First-principles data

[DFT (r2SCAN)] Pd8AuAl (P4/m) (remark: the magnetic order is undecided): magnetic moment per atom = 0.05 Bohr magnetons per atom
[DFT (r2SCAN)] Sr3Al2N4 (#52): modulus of elasticity in shear = 49 GPa, modulus of elasticity = 126 GPa
[hybrid DFT (HSE06)] RbLaSi2Te2O12 (#147): calculated direct band gap = 5.57 eV
[DFT (PBEsol)] Rb4Mo14N21 (#174): atomic volume = 12.6 Å^3/atom
[RPBE] Eu2Pd3Ag14 (#166), (0001) surface: O adsorption energy (RPBE) = -0.42 eV, energy of adsorption of CO (GGA-RPBE) = -0.88 eV, RPBE adsorption energy of O relative to that of CO = 0.46 eV
[r2SCAN+rVV10] GdO (#166), (11-26) surface: surface energy γ = 1.07 J/m2
[DFT (r2SCAN)] CaCu5V2O12 (P21/m): crystallographic density Dx = 4.72 g/cm³, energy relative to the most stable decomposition products = 187 meV per atom, atomization energy per atom = 4.72 eV/atom, electronic DOS g(EF) = 0.22 per eV per atom
[hybrid DFT (HSE06)] LaAgAlTaO6 (F-43m): calculated direct band gap = 4.69 eV, calculated Eg^SOC = 4.17 eV, crystallographic density Dx = 7.91 g/cm³, energy relative to the most stable decomposition products = 104 meV per atom
[r2SCAN+U+rVV10] Mg3NiO4 (#221): hole effective mass in the lightest direction = 1.64 m0, largest principal effective mass of holes = 1.64 m0, depth of the highest opposite-spin valence state below the valence band maximum = 0.00 eV, vertical energy spacing from the valence band edge to the next band below = 0.00 eV
[r2SCAN+U] Bi3CuO6 (P2/m): atomic volume = 14.6 Å^3/atom
[RPBE] NiIn3 (#8) (remark: on (001)): electrochemical double layer capacitance per unit area at the RPBE level = 19.2 μF/cm², potential of zero charge (RPBE) = -1.00 V
[r2SCAN+rVV10] chalcopyrite AgAlTe2, (2 1 1) surface: surface energy γ = 0.54 J/m2
[DFT (r2SCAN)] Ca4Sm6Pt6H (#162), no spin: atomic volume = 23.1 Å^3/atom
[DFT (r2SCAN)] Ti3WN5 (R3m): atomic volume = 10.7 Å^3/atom
[r2SCAN+U] KNaBaCu4O8 (#59): Wulff-averaged surface energy = 0.41 J/m2, surface area fraction of the dominant form on the equilibrium crystal shape = 65 %, flatness of the crystal's equilibrium form = 1.54, elongation of the equilibrium morphology = 2.49, equilibrium crystal shape (ECS) sphericity Ψ = 0.76, formation energy ΔEf for a 5 nm crystallite = -1.180 eV/atom
[DFT (r2SCAN)] RbSi2P3 (#15): heat of formation = -0.45 eV/atom
[DFT (r2SCAN)] LaWB4 (#55), (2 1 1) surface: surface energy γ = 2.24 J/m2
[DFT (r2SCAN)] Ni7In4 (#194): atomic volume = 14.1 Å^3/atom
[DFT (r2SCAN)] TmTiGe (#129): atomic volume = 20.2 Å^3/atom
[hybrid DFT (HSE06)] SiP (#12): atomic volume = 23.6 Å^3/atom [experimental value: SiP (Cmc21): volume = 20.64 Å³/atom (293 K, diffraction)]
[DFT (r2SCAN)] BaSrF4 (P4/mmm): crystallographic density Dx = 4.64 g/cm³, energy relative to the most stable decomposition products = 17 meV per atom, atomization energy per atom = 5.42 eV/atom
[DFT (PBEsol)] PbSn3(PO4)4 (P21): calculated direct band gap = 3.56 eV, calculated Eg^SOC = 3.31 eV
[r2SCAN+rVV10] Ta2MoN5 (#63) (remark: the magnetic order is undecided): magnetic moment per atom = 0.00 Bohr magnetons per atom
[r2SCAN+rVV10] 3R-MoS2: hydrogenic acceptor ionization energy EA = 81.5 meV, acceptor Bohr radius = 8.0 Å, total (electronic + ionic) dielectric constant ε0 for screening of a point charge = 11.3
[a learned potential, on a structure that the potential relaxed and DFT didn't] TaNbC2 (#164): volume after relaxation with a machine-learning interatomic potential instead of DFT = 11.63 Å^3/atom, MLIP formation energy (MLIP-relaxed structure, no DFT relaxation) = -0.325 eV/atom, MLP-predicted formation energy with respect to competing phases for a structure relaxed by the MLP only, without DFT = 407 meV per atom
[DFT (r2SCAN)] Ti2Os4SnSi (#123): calculated bandgap energy = 0.00 eV
[DFT (r2SCAN)] ZrTiN2 (#194): modulus of elasticity in shear = 182 GPa, modulus of elasticity = 447 GPa
[HSE06+D3] WMoSe3S (#164): calculated direct band gap = 1.80 eV, calculated Eg^SOC = 0.97 eV, crystallographic density Dx = 8.29 g/cm³, energy relative to the most stable decomposition products = 25 meV per atom
[DFT (r2SCAN)] KLiGeAs2 (#119): modulus of elasticity in shear = 18 GPa, modulus of elasticity = 45 GPa
[r2SCAN+rVV10] Sr2PtBi (#225): crystallographic density Dx = 8.33 g/cm³, atomization energy per atom = 3.89 eV/atom, electronic DOS g(EF) = 0.781 per eV per atom
[DFT (r2SCAN)] CaLaMgSbO6 (#7): crystallographic density Dx = 5.68 g/cm³, atomization energy per atom = 5.60 eV/atom
[DFT (r2SCAN)] ScTa3C4 (#166), (01-18) surface (remark: on (01−18), N next to Sc, H to C): E_ads(dissociated NH3, adjacent fragments, r2SCAN) = -0.18 eV